First-principles data

With PET-OMat-S (machine-learned potential), we obtain for Ni$_{5}$Sc (F$\bar{4}$3m, cubic) a minimum optical phonon frequency ω$_{min}$ at the Γ point (imaginary modes negative) of 84.99 cm-1.
Calculations on CGeZr$_{2}$ (R3m, rhombohedral) (on the lattice of Ti2GeC) with PBEsol yield a minimum optical phonon frequency ω$_{min}$ at the Γ point (imaginary modes negative) of 162.3 cm-1.
Calculations on NiAs-type ScTe (+2% biaxial strain in the (11-20) plane) with r2SCAN yield a minimum optical phonon frequency ω$_{min}$ at the Γ point (imaginary modes negative) of 112.8 cm-1.
Measurements on AgGaSe2 (I-42d) find a thermal conductivity of 1.1 W/(m K) (single crystal, in the basal plane) and a thermal conductivity of 1 W/(m K) (single crystal, along c). Measurements on AgGaSe2 (I-42d) find a thermal conductivity of 1.1 W/(m K) (295 K, earlier value). With PBEsol, we obtain for AgGaSe$_{2}$ (P$\bar{4}$m2, tetragonal) a minimum optical phonon frequency ω$_{min}$ at the Γ point (imaginary modes negative) of 38.35 cm-1, a directionally averaged lattice thermal conductivity κ$_{L}$ at 300 K of 1.763 W/(m·K), a κ$_{L}$ perpendicular to c at 300 K of 1.992 W/(m·K), a c-axis component of the lattice thermal conductivity tensor at 300 K of 1.306 W/(m·K) and a directionally averaged lattice thermal conductivity at 300 K without isotope scattering of 1.772 W/(m·K).